DFT results

[r2SCAN meta-GGA] Al3P2As [#119]: calculated energy band gap = 1.82 eV
[DFT (PBE)] TaNb2N3 [P-6m2]: calculated energy band gap = 0.00 eV
[HSE06@PBE] cubic antiperovskite K3BrO, on the lattice of K3AuO: calculated energy band gap = 2.39 eV
[DFT (PBEsol)] zinc-blende BeSe, -0.75% uniaxial strain along [111]: calculated energy band gap = 2.40 eV [measured: unstrained BeSe (F-43m): band gap = 4.2 eV]
[PBE0] tiemannite (HgSe), at 4 GPa (remark: doubtful: the k-mesh, or the interpolation on it, may be too coarse): calculated energy band gap = 0.55 eV [measured: HgSe (F-43m) at ambient pressure: band gap = 0.0 eV (zero-gap material)]
[HSE06 hybrid DFT] zinc-blende SiC, +3% uniaxial strain along [111]: calculated energy band gap = 2.14 eV [measured: unstrained SiC (β (cubic, 3C), F-43m): band gap = 2.3 eV]
[DFT-LDA] YAg2Cd [Fm-3m], on the lattice of MgAg2Cd: calculated energy band gap = 0.00 eV
[GW (G₀W₀@PBE)] rutile GeO2, started as rutile: calculated energy band gap = 3.61 eV [measured: band gap = 4.68 eV (rutile, 10 K, optical absorption)]
[PBEsol0] Sc2GaN3 [I4/mmm]: calculated energy band gap = 2.14 eV
[B3LYP] zinc-blende AlP: calculated energy band gap = 3.06 eV [measured: band gap = 2.45 eV (300 K, indirect)]
[HSE06@PBE] rock-salt CaSe, -1% biaxial strain in the (001) plane: calculated energy band gap = 3.02 eV [measured: unstrained CaSe (Fm-3m): band gap = 3.85 eV]
[GW (G₀W₀@PBE)] ScAlN2 [#166]: calculated energy band gap = 1.93 eV